{"formula": "H-phase Ti₂AlN", "xc": "SCAN", "a-axis length [Å]": 2.974, "length of lattice vector c [Å]": 13.574, "experiment": "a = 2.989, c = 13.615 Å (powder, XRD)"}
{"formula": "D022 VNi₃", "xc": "vdW-DF2", "a-axis length [Å]": 3.611, "length of lattice vector c [Å]": 7.381, "experiment": "a = 3.54, c = 7.22 Å (diffraction)"}
{"formula": "alpha-Bi₂O₃", "sg": "P2₁/c", "xc": "HSE", "a-axis length [Å]": 5.831, "cell length b [Å]": 8.426, "length of lattice vector c [Å]": 7.549, "unit-cell angle β [°]": 113.10, "experiment": "a = 5.849, b = 8.164, c = 7.504 Å (alpha, monoclinic, 300 K, synchrotron powder XRD, on the paper's own axes)"}
{"formula": "Ag2Nb(S2)(P2S6)", "sg": "Pnma", "xc": "revTPSS", "remark": "it relaxed far from the starting structure", "a-axis length [Å]": 12.448, "cell length b [Å]": 26.505, "length of lattice vector c [Å]": 6.767, "experiment": "a = 12.219, b = 26.372, c = 6.752 Å (diffraction, on the paper's own axes)"}
{"formula": "alpha-BeCl₂", "xc": "r²SCAN", "a-axis length [Å]": 5.402, "cell length b [Å]": 10.069, "length of lattice vector c [Å]": 5.229, "experiment": "a = 5.285, b = 9.807, c = 5.227 Å (diffraction, on the paper's own axes)"}
{"formula": "KYbSiS4", "sg": "P21", "xc": "PBE0", "a-axis length [Å]": 6.369, "cell length b [Å]": 6.590, "length of lattice vector c [Å]": 8.639, "unit-cell angle β [°]": 107.12, "experiment": "a = 6.316, b = 6.557, c = 8.571 Å (single crystal, 298 K, single-crystal X-ray diffraction, on the paper's own axes)"}
{"formula": "C14 CaMg₂", "xc": "B3LYP", "a-axis length [Å]": 6.210, "length of lattice vector c [Å]": 10.261, "experiment": "a = 6.239, c = 10.146 Å (hexagonal)"}
{"formula": "GdPd₃", "sg": "Pm-3m", "xc": "DFT-LDA", "a-axis length [Å]": 4.030, "experiment": "a = 4.092 Å (cubic AuCu3 type, 300 K, powder X-ray diffraction)"}
{"formula": "LaCuOS", "sg": "P4/nmm", "xc": "r2SCAN+rVV10", "a-axis length [Å]": 3.966, "length of lattice vector c [Å]": 8.466, "experiment": "a = 3.996, c = 8.517 Å (diffraction)"}
{"formula": "baryte (BaSO₄)", "xc": "r2SCAN0", "a-axis length [Å]": 8.851, "cell length b [Å]": 5.447, "length of lattice vector c [Å]": 7.141, "experiment": "a = 8.884, b = 5.456, c = 7.157 Å (diffraction, on the paper's own axes)"}
{"formula": "monoclinic CrS", "xc": "HSE06+D3", "remark": "D3 may have made this false", "a-axis length [Å]": 3.778, "cell length b [Å]": 5.806, "length of lattice vector c [Å]": 5.994, "unit-cell angle β [°]": 100.92}
{"formula": "geikielite (MgTiO₃)", "xc": "rVV10", "a-axis length [Å]": 5.106, "length of lattice vector c [Å]": 14.026, "experiment": "a = 5.054, c = 13.898 Å (geikielite, ilmenite type, 299 K, X-ray diffraction)"}